Computed values

MACE-MPA-0 (machine-learned potential) run on In3Al2As3Sb2 (space group R3m, No. 160), +3% (10-10) biaxial strain finished: strain energy = 13.30 meV per atom, half-trace of the in-plane stress tensor (compression negative) = 2.344 GPa
DFT-r2SCAN run on monoclinic Ba2BiSbO6, +3% uniaxial strain parallel to [100] finished: strain energy = 7.066 meV per atom, uniaxial tensile stress (negative in compression) = 4.704 GPa
MACE-MPA-0 (machine-learned potential) run on BaBe2As2 (space group I4/mmm) (remark: without LO-TO splitting) finished: maximum zone-center phonon frequency (no LO-TO splitting) = 544 cm⁻¹
OFR2 run on B3As2Sb (space group I-4m2), +1% biaxial strain in the (001) plane finished: mean atomic volume = 15 A^3/atom
DFT-r2SCAN run on BaCaAg2Te2F2 (space group P4mm, No. 99) finished: minimum optical phonon frequency ω_min at the Γ point (imaginary modes negative) = 48.23 cm⁻¹, average ε_∞ = 5.916, long-wavelength index of refraction (isotropic average) = 2.432
DFT-HSE06 run on AlIn3N4 (space group P-43m) finished: calculated band gap = 1.5 eV
DFT (LDA) run on Sn4PbSe5 (space group I4/m), at 8 GPa (remark: without LO-TO splitting) finished: maximum zone-center phonon frequency (no LO-TO splitting) = 158 cm⁻¹
rev-vdW-DF2 run on CdI2-type SiS2 (space group P-3m1) finished: mean atomic volume = 18 A^3/atom; vs measured: SiS2 (I-42d): volume 21.34 Å³/atom (diffraction)
DFT (LDA) run on Ca5B3O9F (space group Cm, No. 8), 2 GPa finished: calculated band gap = 4.2 eV
PET-MAD-S 1.6 (machine-learned potential) run on Ge6S2Te3Se (space group Cm, No. 8) finished: minimum optical phonon frequency ω_min at the Γ point (imaginary modes negative) = 31.31 cm⁻¹
LDA+SOC run on PtCu2Al (space group F-43m, No. 216) finished: average DOS within approximately ±0.2 eV of the Fermi level = 0.321 states/eV per atom, Fermi velocity averaged over the Fermi surface = 9.708 10⁵ m/s
r²SCAN+SOC run on MnO2 (space group Pnnm, No. 58) finished: net magnetization = 0.0 μ_B/atom
MACE-MPA-0 (machine-learned potential) run on FeB (space group Cmcm, No. 63), -1.2% (001) biaxial strain finished: strain energy = 2.286 meV per atom, half-trace of the in-plane stress tensor (compression negative) = -3.855 GPa
DFT-HSE06 run on Ag7Sn (space group Fm-3m, No. 225), +1% (111) biaxial strain (remark: without LO-TO splitting) finished: maximum zone-center phonon frequency (no LO-TO splitting) = 157 cm⁻¹
SevenNet-0 (machine-learned potential) run on LaYIr4 (space group F-43m, No. 216) finished: ΔE_f = -0.7 eV/atom
r²SCAN+rVV10 run on La2Ni2O3N (space group Fmmm) finished: ΔE_f = -2.1 eV/atom